Benchmark for Be (P63/mmc)

Volume: calculated: PBE0 7.87 Å³/atom; PBE 7.912 Å³/atom; PBEsol 7.854 Å³/atom; HSE06 7.88 Å³/atom; vdW-DF-cx 8.01 Å³/atom; OFR2 7.96 Å³/atom; optB86b-vdW 7.9 Å³/atom; PW91 7.905 Å³/atom; vdW-DF 7.924 Å³/atom; LDA 7.628 Å³/atom; r2SCAN0 7.89 Å³/atom; PBE+D3 7.43 Å³/atom; r2SCAN+D3 7.69 Å³/atom; vdW-DF3-opt2 7.83 Å³/atom | expt.: 8.11 Å³/atom (diffraction); 8.11 Å³/atom (diffraction)
Mean speed of sound: calculated: r2SCAN 10.2 km/s | expt.: 9.665 km/s (Debye average of CRC Handbook measured speeds)
Young's modulus: calculated: BEEF-vdW 332 GPa; HSE06 348 GPa; vdW-DF3-opt2 332 GPa; PBE 332.2 GPa; r2SCANh 346 GPa; LDA 353 GPa; MS2 350 GPa; PBE0 345 GPa; r2SCAN+D4 352 GPa; optB86b-vdW 328 GPa; PBEsol 333.6 GPa; MACE-MPA-0 (machine-learned potential) 315.8 GPa; r2SCAN 348 GPa; r2SCAN0 347 GPa | expt.: 310 GPa (hcp)
Electron-phonon coupling: calculated: r2SCAN 0.168; PBEsol 0.164 | expt.: 0.23 (by McMillan's formula, from Tc and Debye temperature, mu* = 0.1); 0.24 (empirical value)
C66: calculated: r2SCAN0 138 GPa; HSE06 148 GPa; LDA 151 GPa; revPBE 139 GPa; OFR2 144 GPa; r2SCAN+D3 159 GPa; rev-vdW-DF2 141 GPa; B3LYP 143 GPa; PBE 143 GPa; r2SCAN+D4 153 GPa; r2SCAN 149 GPa; rVV10 146 GPa; PBEsol 146 GPa; PBE0 142 GPa | expt.: 136 GPa (single crystal); 132.8 GPa
C11: calculated: HSEsol 326 GPa; PBE 316.1 GPa; rVV10 320 GPa; LDA 334 GPa; PBE0 317 GPa; r2SCAN 329.7 GPa; HSE06 322 GPa; vdW-DF-cx 300 GPa; vdW-DF2 309 GPa; PBEsol 317.8 GPa; r2SCAN+D3 346 GPa; BLYP 299 GPa; MACE-MPA-0 (machine-learned potential) 317.4 GPa; r2SCANh 320 GPa | expt.: 292.3 GPa (hcp, single crystal, 298 K); 295.4 GPa (hcp, single crystal, 298 K)
Lattice constant c: calculated: LDA 3.512 Å; MS2 3.547 Å; r2SCAN 3.565 Å; r2SCAN-L 3.554 Å; RPBE 3.597 Å; r2SCANh 3.557 Å; B3LYP 3.533 Å; HSE06 3.548 Å; rev-vdW-DF2 3.551 Å; revPBE 3.593 Å; PBE 3.564 Å; revPBE+D3 3.447 Å; PBEsol 3.557 Å; vdW-DF-cx 3.575 Å | expt.: 3.59 Å (hexagonal); 3.584 Å (hcp, 298 K, average of several determinations, x-ray diffraction); 3.583 Å (hcp)
C33: calculated: revPBE+D3 462 GPa; optB86b-vdW 381 GPa; r2SCAN 397.3 GPa; PBE0 407 GPa; PBE 380 GPa; revPBE 367 GPa; PBE+D3 425 GPa; LDA 408 GPa; BEEF-vdW 410 GPa; HSE06 400 GPa; PBEsol 381.5 GPa; r2SCAN0 420 GPa; SevenNet-l3i5 (machine-learned potential) 210.5 GPa; B3LYP 385 GPa | expt.: 356.7 GPa (single crystal, 300 K); 349 GPa (hcp, 298 K); 336.4 GPa (hcp, single crystal, 298 K)
Debye temperature: calculated: PET-OMat-S (machine-learned potential) 1337 K; MACE-MPA-0 (machine-learned potential) 1376 K; PET-OMAD-S (machine-learned potential) 1370 K; PBEsol 1487 K; PBE 1483 K; rev-vdW-DF2 1463 K; r2SCAN 1524 K; SevenNet-l3i5 (machine-learned potential) 955.1 K; r2SCAN+D3(BJ) 1552 K | expt.: 1440 K (hcp); 1000 K (calorimetric, specific heat); 1460 K; 1481 K (calorimetric, low-temperature limit)
Band gap: calculated: SCAN+rVV10 0.00 eV; PBEsol 0.00 eV; PBE+D3 0.00 eV; HSE06 0.00 eV; optB88-vdW 0.00 eV; vdW-DF 0.00 eV; PBEsol+D3(BJ) 0.00 eV; PBE+D3(BJ) 0.00 eV; r2SCAN 0.00 eV; SCAN 0.00 eV; rev-vdW-DF2 0.00 eV; LDA 0.00 eV; optB86b-vdW 0.00 eV; PBE 0.00 eV | expt.: 0 eV (a metal, no gap)